We ran SCAN+rVV10 on InGa3P2As2 (space group P3m1) and found that its mean atomic volume is 22.6 A^3/atom.

We ran DFT-HSE06 on AlCdRh₄Sc₂ (space group P4/mmm) and found that its mean atomic volume is 15.5 A^3/atom.

We ran MACE-MPA-0 (machine-learned potential) on Na₃PO₄ (sodium orthophosphate) (space group Pnma) and found that its mean atomic volume is 14.2 A^3/atom.

We ran vdW-DF on C₄H₈N₂Se₄ (space group C2/m) and found that its mean atomic volume is 17.1 A^3/atom.

When CrGeF4 (space group C2/c) (at 3 GPa) is calculated with DFT-PBEsol, the mean atomic volume is 13.0 A^3/atom.

When AuAgMo₁₆ (space group C2/m) is calculated with PET-MAD-S 1.6 (machine-learned potential), the mean atomic volume is 16.1 A^3/atom.

When CuPt₄Ni₄ (space group I4/mmm) (+1.5% isotropic strain within the (110) plane) is calculated with EAM (force field), the mean atomic volume is 12.5 A^3/atom.

When Ni3In (space group Pm-3m) is calculated with optB86b-vdW, the mean atomic volume is 12.8 A^3/atom.

When In₃AgP₂Te₂ (space group P4̄m2) is calculated with DFT-PBEsol, the mean atomic volume is 28.8 A^3/atom.

We ran DFT-r2SCAN on Nb3W3Ga2 (space group R32) and found that its mean atomic volume is 16.2 A^3/atom.

We ran DFT-PBEsol on Mo₂W₃ (space group Fmmm) (+0.75% [001] uniaxial strain) and found that its mean atomic volume is 15.6 A^3/atom.

We ran DFT-PBEsol on Bi₂Cu₄AgNi₅ (space group Cm) and found that its mean atomic volume is 13.5 A^3/atom.

When MoP₂ (molybdenum diphosphide) (space group Cmc2₁) (-0.8% isotropic strain within the (001) plane) is calculated with DFT-r2SCAN, the mean atomic volume is 14.6 A^3/atom.

When Ni₂RuCo₇ (space group P3m1) is calculated with DFT-PBEsol, the mean atomic volume is 10.7 A^3/atom.

We ran DFT (LDA) on VIrRhCo (space group Pmmm) (at 4 GPa) and found that its mean atomic volume is 12.1 A^3/atom.

When Cd3Mg3S2Se4 (space group P3m1) is calculated with N12, the mean atomic volume is 25.8 A^3/atom.

We ran DFT-HSE06 on V3Co (space group Pm-3n) (+2% biaxial strain in the (110) plane) and found that its mean atomic volume is 12.4 A^3/atom.

We ran vdW-DF3-opt1 on Ca2LiGa3Al4 (space group P-4m2) and found that its mean atomic volume is 19.5 A^3/atom.

When beta-KrF2 (space group P42/mnm) (at 4 GPa) is calculated with HSE06+D3, the mean atomic volume is 17.3 A^3/atom.

We ran MACE-MPA-0 (machine-learned potential) on Al₅Co₄Ta (space group P4/mmm) (-0.5% isotropic strain within the (001) plane) and found that its mean atomic volume is 12.5 A^3/atom.

We ran DFT-r2SCAN on Ca₄SbSe₂Cl (space group I4/mmm) and found that its mean atomic volume is 27.8 A^3/atom.

When AlNaS₂ (space group P3̄m1) is calculated with PBEsol+D3(BJ), the mean atomic volume is 17.3 A^3/atom.

We ran MACE-MPA-0 (machine-learned potential) on NiCo₄Ru₂ (space group R3m) and found that its mean atomic volume is 12.0 A^3/atom.

We ran DFT-PBEsol on Ni₃CoTi₄Si₄ (space group Pm) (-4.5% [010] uniaxial strain) and found that its mean atomic volume is 12.6 A^3/atom.

When ZnIrY₂ (space group P4/mmm) is calculated with r2SCAN+rVV10, the mean atomic volume is 21.0 A^3/atom.

When LuKO₂ (space group P6₃/mmc) is calculated with OFR2, the mean atomic volume is 15.0 A^3/atom.

We ran DFT-r2SCAN on L12 Pd₃V (+3% [001] uniaxial strain) and found that its mean atomic volume is 14.8 A^3/atom. In the lab, unstrained Pd3V (I4/mmm) shows a volume of 14.34 Å³/atom (diffraction).

We ran DFT-PBEsol on Cr₂Mo₂C₃ (space group C2/m) (-1.5% [010] uniaxial strain) and found that its mean atomic volume is 10.2 A^3/atom.

We ran PET-OMat-S (machine-learned potential) on ZrHf₅C₂P₂ (space group Amm2) and found that its mean atomic volume is 16.1 A^3/atom.

We ran DFT-HSE06 on HfZnCuLiS₄ (space group P222) (+2% [010] uniaxial strain) and found that its mean atomic volume is 20.8 A^3/atom.

We ran DFT-PBEsol on PbGe3SSe3 (space group Cm) and found that its mean atomic volume is 22.9 A^3/atom.

We ran DFT-r2SCAN on zircon gadolinium orthovanadate (-2.4% [001] uniaxial strain) and found that its mean atomic volume is 13.6 A^3/atom. Experimentally, unstrained GdVO4 (I41/amd) has a volume of 13.86 Å³/atom (293 K, diffraction).